Calculations on Co₆MoTa [P4/mmm] with PET-OMat-S (machine-learned potential) yield a formation energy from the elements of -0.1 eV/atom.
With PW91, we obtain for ordered Si₀.₅Ge₀.₂₅Sn₀.₂₅ [Pmm2] (+1% [001] uniaxial strain) an energy difference ΔE with respect to the unstrained lattice of 0.629 meV per atom and a σ (uniaxial, tension positive) of 0.862 GPa.
Calculations on a sheet of Bi₅SbSeTe₈ (uniaxially strained by +1.5% along a shortest lattice vector) with PBE0@PBE yield a calculated band gap of 1.7 eV.
With PET-OMAD-S (machine-learned potential), we obtain for ZrSi₅N₈ [I4̄] (-1.6% [100] uniaxial strain) an energy difference ΔE with respect to the unstrained lattice of -0.587 meV per atom and a σ (uniaxial, tension positive) of 0.808 GPa.
Calculations on CrW2CN2 [Amm2] (-1% uniaxial strain along [100]) with GGA-PBE yield a mean atomic volume of 10 A^3/atom.
With GFN1-xTB (tight binding), we obtain for Mo₂WNbS₈ [Pmm2] (+1.5% shear deformation between [100] and [001]) a DOS within ~0.4 eV of EF of 0.363 states/eV per atom, an energy difference ΔE with respect to the unstrained lattice of 0.690 meV per atom and a shearing stress of 0.863 GPa.
Calculations on MnGeO3 [R3c] with GGA-PBEsol (remark: not the ground state) yield a maximum site-projected spin moment of 4.327 μB. As measured, MnGeO3 (orthopyroxene (enstatite type), Pbca) has an ordered moment of 4.27 μB (for Mn, 1.1 K, second Mn sublattice, neutron diffraction).
Calculations on Ni₃Ta [Fm3̄m] with PET-OMat-S (machine-learned potential) yield a mean atomic volume of 12 A^3/atom. As measured, Ni3Ta (Pmmn) has a volume of 12.34 Å³/atom (diffraction).
Calculations on Sn₃Y [Fm3̄m] (under 2 GPa) with DFT-LDA (remark: doubtful) yield an average electron speed at the Fermi level of 6.076 10⁵ m/s.
With PET-OMAD-S+D3(BJ) (machine-learned potential), we obtain for 15R-SiC a mean atomic volume of 10 A^3/atom. Experiment gives SiC (P3m1) a volume of 10.34 Å³/atom (diffraction).
With PBE+D2, we obtain for VMo₃S₄Se₄ [P3m1] ((0001)-plane biaxial strain: +1%) a DOS within ~0.4 eV of EF of 0.146 states/eV per atom, a spin polarisation of the electronic states near the Fermi level of -19.84 % and a maximum site-projected spin moment of 0.679 μB.
With GGA-PBEsol, we obtain for Ga₂AlScN₄ [Pm] an electron effective mass m* of 0.26 mₑ.
Calculations on BiAuCs₂I₆ [P4/mmm] with GGA-PBE (remark: doubtful) yield a DOS within ~0.2 eV of EF of 0.199 states/eV per atom.
Calculations on NbInBa₂O₆ [P4/mmm] with r²SCAN yield a formation energy from the elements of -2.8 eV/atom.
Calculations on ordered Mg₀.₅Zn₀.₅O [Pmmn] ((010)-plane biaxial strain: +1%) with GGA-PBEsol yield a cell length a of 3.038 angstrom, a cell length b of 4.203 angstrom, a cell length c of 6.047 angstrom, a density of 5.234 g cm⁻³, an average nearest-neighbor distance of 2.102 angstrom and a shortest Zn–neighbor distance in the first coordination shell of 2.102 angstrom.
Calculations on Ge2SbInS5 [P3m1] with HSE yield a calculated lowest direct band-gap energy E_dir of 0.167 eV.
With MACE-MPA-0 (machine-learned potential), we obtain for CoLi₂Cl₄ [Cmmm] ((001)-plane biaxial strain: -4.5%) a mean atomic volume of 18 A^3/atom.
Calculations on ordered ZrSi₀.₅Ge₀.₅ [Pmmm] with MACE-MPA-0 (machine-learned potential) yield a mean atomic volume of 19 A^3/atom.
Calculations on MoTiSe3Te [P21/m] (+0.5% uniaxial strain along [100]) with rev-vdW-DF2 yield a cell length a of 6.241 angstrom, a cell length b of 3.439 angstrom, a cell length c of 12.46 angstrom, a density of 6.311 g cm⁻³, an average nearest-neighbor distance of 2.583 angstrom and a shortest Se–neighbor distance in the first coordination shell of 2.516 angstrom.
Calculations on Bi₂Mg₂Ba [P3̄m1] with SevenNet-l3i5 (machine-learned potential) yield an elastic tensor component C44 of 12.79 GPa, a Hill-averaged Poisson ratio of 0.353, a longitudinal sound speed in the polycrystalline material of 2.827 km/s, a polycrystalline transverse sound velocity of 1.346 km/s and a Debye temperature (elastic) of 137.6 K.
With PBE+D3(BJ), we obtain for InCuBr₄ [P3m1] a DOS within ~0.2 eV of EF of 0.984 states/eV per atom, a spin polarisation of the electronic states near the Fermi level of -32.72 % and a maximum site-projected spin moment of 0.301 μB.
With MACE-MPA-0 (machine-learned potential), we obtain for Ga₂Sc₂YN₅ [R3m] an elastic tensor component C44 of 77.64 GPa, a Hill-averaged Poisson ratio of 0.303, a longitudinal sound speed in the polycrystalline material of 7.111 km/s, a polycrystalline transverse sound velocity of 3.778 km/s and a Debye temperature (elastic) of 559.6 K.
Calculations on AlGa₅N₅Sb [Cm] with GGA-PBEsol yield a mean atomic volume of 14 A^3/atom.
Calculations on CdPbSSe [R3m] with GGA-PBEsol yield a minimum optical phonon frequency ω_min at the Γ point (imaginary modes negative) of 64.75 cm-1.
Calculations on TaInBa₂O₆ [P4/mmm] with revPBE yield an electron effective mass m* of 0.46 mₑ.
With GGA-PBEsol, we obtain for T2-Al₂MgC₂ (-2.4% biaxial strain parallel to (112̄0), zero out-of-plane strain) a calculated lowest direct band-gap energy E_dir of 2.828 eV.
Calculations on Al₂Cu₉Ru [P3̄m1] with GGA-PBEsol yield a formation energy from the elements of 0.0 eV/atom.
Calculations on In₆P₅As [Pm] ((001)-plane biaxial strain: +2%) with PET-OMAD-S (machine-learned potential) yield an energy difference ΔE with respect to the unstrained lattice of 8.421 meV per atom and a mean in-plane stress σ∥ (positive = tensile) of 2.513 GPa.
With DFT-LDA, we obtain for ZrSSe [P3m1] a formation energy from the elements of -1.5 eV/atom.
With LAK, we obtain for NiPdPtFe [Pmmm] a magnetic moment per atom of 1.3 μB per atom.
With GGA-PBE, we obtain for PbB₂SnO₆ [R3̄] a formation energy from the elements of -1.9 eV/atom.
With DFT-LDA, we obtain for ordered Ga₀.₅Al₀.₅Sb [Cm] (+1.6% strain along [001], no Poisson relaxation) (remark: doubtful: the gap is so narrow that the bands may be inverted) an electron effective mass m* of 0.06 mₑ.